DFT results

Calculations on Zn2InGaO5 (space group P6_3/mmc, No. 194) with AMSET without the carriers' screening of phonons (r2SCAN's bands fitted to HSE06's, with spin-orbit coupling) yield a POP share of the total electron scattering rate at 600 K (pure crystal) of 99 %, a thermoelectric power factor (PF) anisotropy ratio, best/worst axis, with electron doping optimised for the best axis (AMSET, T = 600 K) of 1.1, a (S²σ)_max along the best-performing axis (n-type, T = 600 K, AMSET) of 2.6 μW/(cm K²), an electron conductivity σn at 600 K (10¹⁹ electrons/cm³, AMSET) of 49 S/cm and a μe (n = 10¹⁹ cm⁻³, 600 K, AMSET) of 31 cm2/V·s.
Calculations on corundum-type In2S3 with AMSET without the carriers' screening of phonons (r2SCAN's bands fitted to HSE06's, with spin-orbit coupling) yield a p-type carrier mobility at 600 K computed with AMSET of 5 cm2/V·s, an AMSET-calculated p-type power factor maximized over carrier concentration at 600 K of 10.9 μW/(cm K²), a Seebeck coefficient calculated with AMSET at 600 K and a hole concentration of 10¹⁹ cm⁻³ of 508 uV/K, a peak p-type ZT at 600 K with an assumed lattice thermal conductivity of 0.49, a hole drift mobility along the second-best axis at T = 600 K from AMSET of 5 cm2/V·s and a hole POP scattering rate at 600 K (undoped crystal) of 280.0 per ps.
With DFT (r2SCAN), we obtain for Ti2MoTl (space group P4/mmm, No. 123) a heat of formation of -0.14 eV/atom.
Calculations on AgGa3As2Se2 (space group P-4m2, No. 115) with r2SCAN+rVV10 yield a phononic thermal conductivity κph parallel to the crystallographic a axis at 300 K from the BTE at the r2SCAN level of 3.01 W m-1 K-1, a lattice thermal conductivity along the b axis at 300 K (BTE, r2SCAN) of 3.01 W m-1 K-1, a r2SCAN BTE lattice thermal conductivity along c at 300 K of 0.85 W m-1 K-1, a MFP below which phonons contribute 50% of κ_lat at 300 K (r²SCAN, BTE) of 11.9 nm, a κL (avg., isotopically pure, 300 K, r2SCAN-BTE) of 2.31 W m-1 K-1 and a proportion of heat-carrying phonon scattering due to four-phonon interactions in an r2SCAN BTE calculation at 300 K of 21.9 %.
Calculations on Sr2GaGeN (space group P2_1/m, No. 11) with r2SCAN+rVV10 yield a shear modulus of 38 GPa and a tensile modulus of 92 GPa.
With DFT (r2SCAN), we obtain for La2Te (space group I4/mmm, No. 139) a crystal density of 6.95 g/cm^3, an E_compound − E_competing phases of 10 meV/atom, a cohesive energy per atom of 4.59 eV/atom and a density of states at the Fermi level of 0.90 per eV per atom.
Calculations on YPtGa3 (space group I4mm, No. 107) with the Boltzmann equation for a metal (on r2SCAN's electron-phonon coupling, with PBEsol's spin-orbit correction) yield an electron mean free path λ (300 K) of 5.2 nm, a phonon-limited electrical resistivity at 300 K of 29.49 μΩ cm, an electrical resistivity of a square nanowire 8 nm wide at 300 K (r2SCAN, with any SOC correction) of 44.5 μΩ cm, a τ_Drude (300 K, r2SCAN, SOC-corrected where applicable) of 6.4 fs, a r2SCAN electrical resistivity anisotropy ratio (max/min, including any SOC correction) of 1.18 and an electrical resistivity due to phonon scattering at 300 K in the direction of highest conductivity (r²SCAN plus any spin-orbit coupling correction) of 28.02 μΩ cm.
With DFT (r2SCAN), we obtain for the (10-11) surface of ZnTi4N3 (space group P63/mmc) a γ_surf of 1.99 J m⁻².
Calculations on orthorhombic NiGe with DFT (r2SCAN) yield a mean atomic volume of 13.3 Å3/atom. Measurements on it find a volume of 13.40 Å³/atom (diffraction).
With a model fitted to full electron-phonon transport (PBEsol, on bands fitted to HSE06's), we obtain for CdIn2S4 (space group Fd-3m) an optimal orientation-averaged n-type S²σ from a model fitted to full e-ph matrix elements of 3.7 μW/(cm K²).
With DFT (r2SCAN), we obtain for Cd2Ge2AsP3 (space group C2, No. 5) a mean atomic volume of 23.1 Å3/atom.
With r2SCAN+rVV10, we obtain for pyrite-type GeN2 a mean atomic volume of 8.5 Å3/atom.
With r2SCAN+rVV10, we obtain for Sn2TeSe (space group Pm, No. 6) a shear modulus of 19 GPa and a tensile modulus of 49 GPa.
Calculations on BaBi2O5 (space group Cmcm, No. 63) with r2SCAN, with independent particles yield an Im(ñ) of the film at 365 nm of 0.49 and a film refractive index at 365 nm of 1.94.
With DFT (r2SCAN), we obtain for Y2WO6 (space group P2/c, No. 13) an ε∞ (r2SCAN) of 4.48.
Calculations on FeSi-type RuSi (space group P213) with hybrid DFT (HSE06) yield a min[E_CB2(k) − E_CB1(k)] for k near the CBM (HSE06, up to 5 eV) of 0.05 eV.
With DFT (r2SCAN), we obtain for MnSb2O6 (space group P-31m) a crystal density of 5.99 g/cm^3, an E_compound − E_competing phases of 42 meV/atom and a cohesive energy per atom of 4.47 eV/atom.
With DFT (r2SCAN), we obtain for Cu2InBSe4 (space group I-4, No. 82) a r2SCAN-BTE phonon thermal conductivity at 300 K, maximised over all directions of 3.39 W m-1 K-1.
With Boltzmann equation in r2SCAN, we obtain for Ca3SbBO3 (space group P6_3/mmc, No. 194) a relative coherence contribution to the lattice thermal conductivity at 300 K (r2SCAN) of 9.60 %, a κL anisotropy (max/min) at 300 K from the r²SCAN phonon BTE of 1.17, a smallest principal value of the lattice thermal conductivity tensor at 300 K from the Boltzmann transport equation with r²SCAN of 2.59 W m-1 K-1, a mode-averaged phonon linewidth normalized by frequency at 300 K with the r2SCAN meta-GGA of 4.5 % and an orientation-averaged phonon thermal conductivity at 300 K from r²SCAN Boltzmann transport calculations of 2.73 W m-1 K-1.
Calculations on Y5Mo2O12 (space group C2/m) with DFT (r2SCAN) yield a K0 of 171 GPa.
With r2SCAN+rVV10, we obtain for a (10-10) slab of Mg6NiTe2 (space group P-62m, No. 189) a γ_surf of 0.41 J m⁻².
Calculations on AgInGeSe4 (space group I-4, No. 82) with r2SCAN+rVV10 yield a computed band gap of 1.33 eV. Experiment gives AgInGeSe4 (tetragonal) a band gap of 1.58 eV.
With DFT (r2SCAN), we obtain for a (010) slab of B8O (space group Cm, No. 8) a VBM depth below vacuum of 4.75 eV.
With r2SCAN with spin-orbit coupling, we obtain for Zn5Se4S (space group I-4, No. 82) a r2SCAN k-linear spin-splitting coefficient at the CBM of 0.00 eV Å, a Rashba contribution to the spin texture at the conduction band edge (r2SCAN) of 0.00 % and a valley splitting at the valence band maximum (r2SCAN) of 0.000 meV.